monoclinic Al5Co4Si in C2/m by PET-OMat-S (machine-learned potential) → energy of formation -0.48 eV per atom
hexagonal MoSTe in P63mc by LDA → theoretical widest gap near the Fermi level 0.407 eV, theoretical gap between filled and empty levels 0.407 eV
orthorhombic MoW2Ta2Si10 in Fmm2, neutral W vacancy (site 1 of 2), 45-atom cell by HSE → density of states within about 0.4 eV of the Fermi level 0.213 states/eV per atom
trigonal Ta3HfC2As2 in P3m1, neutral C vacancy (next to 6 Ta), 32-atom cell by r²SCAN → density of states within about 0.4 eV of the Fermi level 0.305 states/eV per atom
tetragonal Ru3NbGe2(110) in P4/mmm, 10.6 Å film by r²SCAN → work function 4.45 eV
tetragonal Ir5MoTi4(110) in P4/mmm, 8.1 Å film by r²SCAN → density of states within about 0.2 eV of the Fermi level 0.765 states/eV per atom
hexagonal CdO (cadmium oxide) in P63mc, neutral O vacancy (site 2 of 2), 32-atom cell, O-rich by MACE-MPA-0 (machine-learned potential) → defect formation energy 2.77 eV
tetragonal Mo2LaRbO8 in P4/nnc by r²SCAN → theoretical widest gap near the Fermi level 4.248 eV, theoretical gap between filled and empty levels 4.248 eV
1T-VSe2 in P-3m1, In substituting for V, 1 in 9 by rVV10 → lattice constant a 3.489 Å, lattice constant c 6.045 Å, mean distance from the doped site to its 6 nearest neighbours 2.732 Å, change in volume per atom 1.949 %
monoclinic FeGa3Ba8Se4 in Cm by HSE → theoretical band gap 0.00 eV
orthorhombic CoBaSi2(100) in Pmmn, 9.7 Å film by HSE → work function 2.97 eV
L12 Ir3Ti(111) in Pm-3m, 11.1 Å film by r²SCAN → density of states within about 0.2 eV of the Fermi level 0.937 states/eV per atom
orthorhombic ZnCdMgTe3 in Imm2, substitutional Se on the Te site (next to 2 Mg and 2 Zn), 1 in 15 by revTPSS → theoretical widest gap near the Fermi level 1.431 eV, theoretical gap between filled and empty levels 1.431 eV
tetragonal Ti2PbSnO6 in I4mm by r²SCAN → volume 13.3 Å³ per atom
WTi3O8 in Immm by GGA-PBEsol (remark: doubtful) → energy of formation -2.81 eV per atom
orthorhombic RuB (ruthenium monoboride) in Immm, (100)-oriented surface, 4.3 Å film by GGA-PBEsol → surface energy 2.96 J/m²
orthorhombic LaO2 in Immm, substitutional Zr on the La site, 1 in 10 by r²SCAN → substitution energy 0.99 eV
rhombohedral LuYO3 in R3c by HSE → lattice constant a 5.708 Å, lattice constant c 14.97 Å, density 7.357 g/cm³, mean distance to the nearest neighbour 2.198 Å, shortest distance between two atoms 2.190 Å
cubic AlAg2Y in Fm-3m, substitutional Au on the Ag site, 1 in 32 by TM (remark: doubtful: it includes the strain energy of another functional's geometry) → substitution energy -0.72 eV
trigonal Ir2HfSc2(11-20) in P-3m1, 8.9 Å film by r²SCAN+SOC (remark: doubtful: it includes the strain energy of another functional's geometry) → surface energy 1.82 J/m²
tetragonal MoNb8 in I4/mmm by GGA-PBEsol → theoretical band gap 0.00 eV
AuMg2Ba, (001) thin film, about 13 Å thick (on the ordered crystal's own axes) by r²SCAN → density of states within about 0.2 eV of the Fermi level 0.514 states/eV per atom
cubic Tl3Ca(111) in Pm-3m, 22.0 Å film by HSE → theoretical band gap 0.00 eV [experiment: bulk Tl3Ca (Pm-3m): band gap = 0 eV (a metal, no gap)]
Mn13Fe3 in Amm2, Ni substituting for Fe (next to 2 Fe and 10 Mn), 1 in 6 by r²SCAN (remark: doubtful: the cells may be in different spin or electronic states, so their differences needn't come from the stated change) → substitution energy -0.63 eV
monoclinic AlCu5Ni2Pt2(100) in C2, 6.3 Å film by SevenNet-l3i5 (machine-learned potential) → surface energy 1.47 J/m²
tetragonal Fe4ScP2 in P42/mnm by HISS → theoretical band gap 0.00 eV
monoclinic Ga4NP2As in Cm by r²SCAN → lattice constant a 12.31 Å, lattice constant b 3.732 Å, lattice constant c 6.466 Å
Ca2ZnN2 in I4/mmm, (100) surface, 3.6 Å film by HSE06@PBE → theoretical band gap 1.25 eV [experiment: Ca2ZnN2 (I4/mmm): optical gap = 1.6 eV (roughly, an indirect gap, at 300 K, by diffuse reflectance, on a polycrystal)]
tetragonal CuCo3 in P4/mmm by MEAM (force field) → bulk modulus 186 GPa
4H-NbSe2 in P-6m2, Sn substituting for Nb (site 1 of 3), 1 in 16 by r²SCAN+SOC (remark: doubtful: the cells may differ in a second way, such as a distortion that only some of them made, so their differences needn't come from the stated change) → density of states within about 0.4 eV of the Fermi level 0.627 states/eV per atom
cubic InNi3(311) in Pm-3m, 4.4 Å film by r²SCAN → density of states within about 0.2 eV of the Fermi level 1.044 states/eV per atom, spin polarisation near the Fermi level -51.80 %, largest spin moment on one atom 0.737 μB
tetragonal PtRh3Y4 in P4/mmm, neutral Rh vacancy (site 3 of 3), 32-atom cell by r²SCAN → density of states within about 0.4 eV of the Fermi level 0.475 states/eV per atom